First-principles data

Crystal  Space group  System  experiment  Functional  Calculated VBM–CBM gap [eV]
ThTi2O6  C2/c  -0.5% uniaxial strain along [010]  -  HSE06  4.90
ScInAg$_2$O$_4$  P-3m1, #164  -  -  HSEsol  2.14
SiGe  R-3m  -  Si0.5Ge0.5 (alloy, amorphous): optical gap 1.43 eV (film, hydrogenated a-Si,Ge:H, about 50 at.% Ge, magnetron sputtered, Tauc plot)  HSE06@PBE  0.95
ordered AlP$_{0.25}$As$_{0.75}$  Pmm2, #25  under biaxial strain of -1.6% in the (001) plane  -  r²SCANh  1.98
post-perovskite IrCaO$_3$  -  +1.6% biaxial strain parallel to (001), zero out-of-plane strain  unstrained IrCaO3 (post-perovskite, Cmcm): band gap 0.34 eV (resistivity)  PW91  0.00
LiGe$_2$N$_3$  Cmc2$_1$, #36  constrained to the LiSi$_2$N$_3$ lattice  unstrained LiGe2N3 (Cmc21): band gap 3.9 eV (powder, diffuse reflectance)  HSEsol  4.97
ordered Ge$_{0.5}$Si$_{4.5}$C  Cm, #8  under biaxial strain of -3% in the (010) plane  -  AM05  0.00
VSe2  -  sheet  -  HSE06  0.99
lonsdaleite (C)  P6$_3$/mmc, #194  under biaxial strain of +2% in the (0001) plane  C (diamond, Fd-3m): band gap 5.47 eV (undoped)  GW (G0W0@PBE)  4.64
ordered AlP$_{0.875}$As$_{0.125}$  R3, #146  -  -  HSE06@PBE  1.61
rocksalt CsBr  Fm-3m, #225  P = 2 GPa  CsBr (Pm-3m) at ambient pressure: band gap 7.3 eV  PBE0  6.63
ordered Mg$_{0.75}$Zn$_{0.25}$O  Pm-3m, #221  under biaxial strain of -1.6% in the (001) plane  -  PBE  2.12